Calculated properties

According to DFT-PBE, Al2As4BGa (Cm) has a density of 4.177 g cm⁻³, a mean NN distance of 2.315 Å, a unit cell dimension a of 27.13 Å, a unit cell dimension b of 3.796 Å, a unit-cell edge length c of 6.709 Å and an angle β between the conventional lattice vectors a and c of 92.70 deg. According to DFT-PBEsol, Li6S2HBr (C2) has a density of 1.816 g cm⁻³, a mean NN distance of 2.147 Å, a unit cell dimension a of 6.616 Å, a unit-cell edge length c of 8.916 Å, an angle β between the conventional lattice vectors a and c of 98.05 deg and an average nearest-neighbor distance at the 10-coordinate Br site of 3.098 Å. According to DFT-PBE, CLi6Se (P-6m2) has a density of 2.058 g cm⁻³, a mean NN distance of 2.188 Å, a unit cell dimension a of 4.084 Å, a unit-cell edge length c of 7.408 Å and an average nearest-neighbor distance at the 11-coordinate Se site of 2.691 Å. According to DFT-PBE, O2V (Pmc21) (remark: not the ground state; doubtful: the cell's symmetry or starting geometry may have kept it from a lower structure) has a density of 4.173 g cm⁻³, a mean NN distance of 1.832 Å, a unit cell dimension a of 3.001 Å, a unit cell dimension b of 4.721 Å, a unit-cell edge length c of 9.319 Å and an average nearest-neighbor distance at the 6-coordinate V site of 1.956 Å. Experiment gives O2V (P21/c) a density of 4.65 g/cm³. According to DFT-PBE, Ag (Fm-3m) has a density of 10.04 g cm⁻³, a unit cell dimension a of 4.147 Å and an average nearest-neighbor distance at the 12-coordinate Ag site of 2.933 Å. In experiments on it, the density is 10.5 g/cm³ (pure) and a = 4.08 Å (photographic X-ray diffraction). According to DFT (r2SCAN), Laves phase Bi2Rb has a density of 7.453 g cm⁻³, a mean NN distance of 3.606 Å, a unit cell dimension a of 9.645 Å and an average nearest-neighbor distance at the 16-coordinate Rb site of 4.043 Å. Experiment gives it a = 9.609 Å (C15). According to DFT-PBE, BiInZn6 (R-3m) has a density of 7.444 g cm⁻³, a mean NN distance of 2.687 Å, a unit cell dimension a of 4.275 Å, a unit-cell edge length c of 30.28 Å and an average nearest-neighbor distance at the 14-coordinate In site of 3.216 Å. According to DFT-PBE, cubic perovskite KNbO3 ((110)-plane biaxial strain: -1.5%) has a density of 4.677 g cm⁻³, a mean NN distance of 2.157 Å, a minimum first-shell coordination distance d_min of Nb of 1.982 Å, a longest Nb bond length in the first coordination shell of 2.008 Å and an out-of-plane strain ε_⊥ for the (110) orientation of 0.994 %. As measured, unstrained KNbO3 (cubic perovskite, Pm-3m) has a density of 4.634 g/cm³ (calculated from crystal structure). At the DFT-PBE level, beta-NiZn (Pm-3m) shows a density of 8.497 g cm⁻³, a mean NN distance of 2.507 Å, a unit cell dimension a of 2.894 Å and an average nearest-neighbor distance at the 8-coordinate Ni site of 2.507 Å. In the lab, NiZn (Pm-3m) shows a = 2.908 Å (β, B2). At the rev-vdW-DF2 level, ordered Ge0.25Sn0.75O (Cm) shows a density of 5.975 g cm⁻³, a mean NN distance of 2.073 Å, a unit cell dimension a of 4.962 Å, a unit cell dimension b of 4.682 Å, a unit-cell edge length c of 11.80 Å and an angle β between the conventional lattice vectors a and c of 92.34 deg. At the DFT-PBEsol level, AlW (Cmmm) shows a density of 11.59 g cm⁻³, a mean NN distance of 2.685 Å, a unit cell dimension a of 3.226 Å, a unit cell dimension b of 4.362 Å, a unit-cell edge length c of 4.294 Å and an average nearest-neighbor distance at the 14-coordinate Al site of 2.878 Å. According to DFT-PBE, ordered W0.5Mo0.5S3 (Pmma) has a density of 2.984 g cm⁻³, a mean NN distance of 2.220 Å, a unit cell dimension a of 8.975 Å, a unit cell dimension b of 8.979 Å, a unit-cell edge length c of 6.521 Å and a mean first-shell distance ⟨R⟩ for the S site of 2.284 Å.